According to r2SCAN+SOC, Al4TaTi2 (I4/mmm) has a ΔHf of -0.31 eV per atom.

At the PBEsol+U level, CsF6LiZn (P312) (shear strain of +4.5% between the [11-20] and [1-100] directions) shows a N(E) within ~0.2 eV of EF of 1.839 states/eV per atom.

According to HISS, Hg4CdS5 (R3m) has a calculated lowest direct bandgap of 1.019 eV.

At the rev-vdW-DF2 level, Ag2ClCs3 (P4/mmm) shows an arithmetic mean of the Voigt and Reuss shear moduli of 7.90 GPa, a Young's modulus E in the Hill approximation of 19.27 GPa, an elastic constant C11 of 20.42 GPa, an elastic constant C12 of 5.89 GPa and an elastic constant C13 of 6.67 GPa.

According to PET-MAD-S 1.6+D3(BJ) (machine-learned potential), AsMg2P7 (P1) has a ΔHf of -0.37 eV per atom.

According to PBEsol, Hf2N3Y (P-3m1) has a V/N of 12.2 Å³/atom.

At the r²SCAN level, Co2GaNb (I4/mmm) shows a N(E) within ~0.4 eV of EF of 0.258 states/eV per atom, a spin polarisation in the vicinity of the Fermi level of 74.90 %, a highest Γ-point phonon frequency of the simulation cell of 257.0 cm^-1 and a maximum site-projected spin moment of 1.169 μ_B.

According to r2SCAN+rVV10+SOC, CaGaAlS4 (P4/nbm) has an average electron effective mass of 0.38 m_e.

At the PET-MAD-S 1.6 (machine-learned potential) level, Al2AsGa2N3 (P3m1) (under an applied pressure of 10 GPa) (remark: without LO-TO splitting) shows a highest-frequency Γ mode without LO–TO splitting of 743 cm^-1.

At the r2SCAN-L level, Au4W (R-3m) shows a calculated energy band gap of 0.00 eV.

At the r²SCAN level, Al2B4AsP3Sb2 (Cm) shows a ΔHf of -0.07 eV per atom.

At the PBEsol level, V2Ru2Pt3Au (Fmmm) shows a bulk modulus B0 of 276 GPa.

According to MGGAC, GeSeS (P2/m) (on the lattice of SiSeS) has a calculated lowest direct bandgap of 0.649 eV.

According to PBEsol+DMFT, Nb5Ni (Cmmm) has a largest lasting magnetic moment of any d shell in the paramagnetic regime of 0.143 μ_B, a maximum instantaneous local moment of a d shell of 1.752 μ_B and a quasi-particle mass in units of the bare band mass of 1.172.

At the PET-OMat-S (machine-learned potential) level, Ta3TiV2C6 (P4mm) shows a ΔHf of -0.61 eV per atom.

According to PBEsol, CrSi2 (Fddd) (remark: without LO-TO splitting) has a highest-frequency Γ mode without LO–TO splitting of 506 cm^-1. As measured, CrSi2 (P6222) has a highest zone-centre phonon of 456 cm⁻¹ (the highest Raman-active mode, at 295 K, by Raman spectroscopy, on a single crystal).

According to WC, CoPt3 (I4/mmm) has a calculated energy band gap of 0.00 eV.

According to r²SCAN, Na2O6SeSi (R3) (remark: without LO-TO splitting) has a highest-frequency Γ mode without LO–TO splitting of 777 cm^-1.

At the PET-OMat-S (machine-learned potential) level, Ge2Zn (Fm-3m) shows a lowest zone-centre optic mode frequency (negative when imaginary) of 33.60 cm^-1.

At the PBEsol level, Al5GaSb6 (Pmm2) shows a V/N of 29.2 Å³/atom.

According to PBEsol, AgBa2Mg3 (R-3m) has a lowest zone-centre optic mode frequency (negative when imaginary) of 51.01 cm^-1.

According to PBEsol, In3Ir2Ti3 (P-62m) (remark: doubtful) has a bulk resistivity at room temperature of 64.1 uOhm cm.

According to r²SCAN, HgMg2Se8Zn5 (P3m1) has a ΔHf of -0.91 eV per atom.

At the PBEsol level, AgBaGa3 (I4mm) shows a lowest zone-centre optic mode frequency (negative when imaginary) of 66.74 cm^-1.